DFT results

crystal  space group  case  functional  cell volume per atom [A^3/atom]  measured
tetragonal NiTiSi₂  #123  +1.6% strain applied along the [001] axis  PET-MAD-S 1.6 (machine-learned potential)  12.6  -
orthorhombic AlGaN₂  #31  -  MACE-MPA-0+D3(BJ) (machine-learned potential)  10.9  -
Fe₂W Laves phase  -  -  PET-OMat-S (machine-learned potential)  12.2  -
CuAu-ordered AlGaAs₂  -  -  PET-OMAD-S (machine-learned potential)  22.8  -
hexagonal In₂SSe₂  #187  -  MACE-MPA-0 (machine-learned potential)  27.1  -
MgZnO2  P3m1  -0.5% uniaxial strain along [1-100]  PET-OMAD-S (machine-learned potential)  11.8  -
orthorhombic ZnGeN₂  #33  ε_biax = +2% in the (001) plane  MACE-MPA-0 (machine-learned potential)  12.2  unstrained ZnGeN2 (Pna21): volume 11.40 Å³/atom (diffraction)
tetragonal TiLaGe  #129  -  DFT-PBE  23.9  -
monoclinic Ti₇HfN₈  #10  ε_biax = -1% in the (100) plane  DFT-r2SCAN  9.7  -
Al2O3  R-3  -0.8% biaxial strain in the (0001) plane  rigid-ion Morse (force field)  8.5  unstrained Al2O3 (R-3c): volume 8.50 Å³/atom (diffraction)
monoclinic SeS₂  #5  P1 ordered phase, 67% dissimilar pairs  DFT (LDA)  21.4  -
Nb3C2  P63/mmc  -  DFT-r2SCAN  13.4  -
tetragonal SnSi₃  #115  +0.75% strain applied along the [110] axis  GFN1-xTB (tight binding)  24.2  -
tetrataenite (FeNi)  -  -  DFT-r2SCAN  11.1  volume 11.49 Å³/atom (diffraction)
monoclinic Sn₃SiO₈  #3  -  MACE-MPA-0 (machine-learned potential)  11.1  -
tetragonal TiWO₄  #119  -  PET-OMAD-S (machine-learned potential)  10.9  -
HfMoO5  Pm  -3% uniaxial strain along [100]  DFT-PBE  13.8  -
tetragonal ZrGeO₄  #115  -  DFT-PBE  10.9  ZrGeO4 (I41/a): volume 10.41 Å³/atom (diffraction)
rhombohedral NbTaLi₂O₆  #146  ε_biax = +0.8% in the (0001) plane  DFT-PBEsol  10.6  -
tetragonal Co₆TiMgC₂  #123  -2% strain applied along the [100] axis  MACE-MPA-0 (machine-learned potential)  10.5  -
SnSi4Ge5  I-4m2  +2% uniaxial strain along [001]  GFN1-xTB (tight binding)  24.1  -
hexagonal ZnCd  #187  -  PW91  19.1  -
orthorhombic ZrCaSi₂  #38  ε_biax = +2% in the (001) plane  DFT-r2SCAN  20.6  -
CrTi6C4Zr  P-6m2  -  DFT-PBE  13.1  -